Simulation summary

EAM (force field) predicts that CuFe (space group P6̄m2) (-2% isotropic strain within the (101̄0) plane) has an energy relative to the unstrained structure of 5.560 meV atom⁻¹ and a mean in-plane normal stress in the tension-positive convention of -3.839 GPa. DFT (PBEsol) gives Ge3SiO8 (space group C2/m) (-2.4% uniaxial strain along [100], other dimensions held) an energy relative to the unstrained structure of 5.292 meV atom⁻¹ and an axial stress under uniaxial loading (tensile positive) of -8.038 GPa. In the lab, unstrained Sr2GaNbO6 (I4/m) shows a band gap of 3.8 eV (powder, diffuse reflectance). HSE06@PBE predicts that Sr2GaNbO6 (space group P4/mmm) (+3.6% shear strain between [100] and [001]) has a theoretical lowest direct band-gap energy E_dir of 3.414 eV. Experimentally, unstrained TiO2 (P42/mnm) has a volume of 10.40 Å³/atom (diffraction). TPSS gives rutile TiO2 (space group P42/mnm) (+1% biaxial strain in the (001) plane) an atomic volume of 10.8 A^3/atom. rev-vdW-DF2 predicts that ordered ZrS₁.₅Se₀.₅ (space group P3m1) (lattice fixed to that of Sn₂S₃Se) has a me* of 0.72 m₀. PBE+D3 gives Ga₃PAsSb (space group Imm2) a formation enthalpy of -0.28 eV per atom. PBE+D3(BJ) predicts that ordered Sn₀.₂₅Ge₀.₆₂₅Si₀.₁₂₅ (space group Pm) (under uniaxial strain of +1.5% in the [100] direction) has an atomic volume of 25.8 A^3/atom. r2SCAN+rVV10 predicts that MgHfO₃ (space group R3c) has an atomic volume of 11.3 A^3/atom.